Calculated properties

AuBPd3Y (space group P6/mmm), Lu_Y defect (18-fold site), 1/6 substitution; DFT-HSE06; density of states N(E) averaged over approximately EF ± 0.4 eV: 0.302 states/eV per atom
Au2InLu2 (space group P4/mbm), Zn_Au defect, 1/12 substitution; r2SCAN+rVV10; density of states N(E) averaged over approximately EF ± 0.4 eV: 0.496 states/eV per atom
InNi2PdSb (space group P3m1); DFT-PBEsol; density of states N(E) averaged over approximately EF ± 0.2 eV: 0.533 states/eV per atom; VRH shear modulus G: 49.99 GPa; modulus of elasticity (Hill average): 134.1 GPa; C11: 214.4 GPa; C12: 140.1 GPa; C13: 81.25 GPa
Bi6MoO12 (space group R-3); PET-MAD-S 1.6 (machine-learned potential); VRH shear modulus G: 26.52 GPa; modulus of elasticity (Hill average): 70.16 GPa; C11: 95.48 GPa; C12: 42.26 GPa; C13: 37.93 GPa; C33: 186.9 GPa
AuCu5, (10-10) film, about 12 Å thick ({11-20} on the underlying hexagonal axes), with Zn for the outermost Cu; DFT-PBEsol; work function: 4.11 eV
AlAs2Ga (space group Pm); DFT-r2SCAN; cell length a: 6.946 Å; length of lattice vector b: 4.014 Å; unit-cell edge length c: 9.824 Å
CdCl6InTi (space group P312), (11-20) surface plane, 9.9-Å-thick slab; DFT-HSE06; conduction band minimum below the vacuum level: 3.87 eV
ScZr4N5 (space group I4/m); DFT (LDA) (remark: doubtful: it includes the strain energy of another functional's geometry); formation energy: -2.31 eV per atom
AgCo4Nb (space group F-43m); PET-OMat-S (machine-learned potential); isotropic aggregate VP: 5.290 km s⁻¹; transverse acoustic velocity vT in polycrystalline form: 2.741 km s⁻¹; Debye temperature (elastic): 390.6 K
Au14CuGe (space group Amm2), neutral v_Au defect (site 1 of 7), 32 atoms per supercell; r2SCAN+SOC; density of states N(E) averaged over approximately EF ± 0.4 eV: 0.330 states/eV per atom
KLaNaNbO5 (space group P4/nmm); DFT-HSE06; cell length a: 5.791 Å; unit-cell edge length c: 8.306 Å; density: 4.458 g/cm³; average nearest-neighbor distance ⟨dNN⟩: 2.129 Å; shortest interatomic distance d_min: 1.825 Å; vs measured: a = 5.814, c = 8.28 Å (diffraction)
Ge3O8Si (space group C2), neutral Si_Ge defect (site 1 of 2), 24-atom supercell, referenced to the pure elements; DFT-r2SCAN; formation energy E_f: -3.71 eV
Mg3Pd (space group P63/mmc), (11-20) surface, 9.2 Å film; EAM (force field); surface energy σ: 0.47 J m⁻²
WRhPt3Ni (space group Cmcm), (010) surface, 14.0 Å film; AM05; work function: 4.81 eV
Hf2Nb2SSe3Te4 (space group P1); r2SCAN+D3(BJ); volume per atom: 25.8 Å3/atom
BiGe2Ti5 (space group Fmmm), Zn_Ge defect, 1/8 substitution; MACE-MPA-0 (machine-learned potential); substitution energy E_sub: 1.38 eV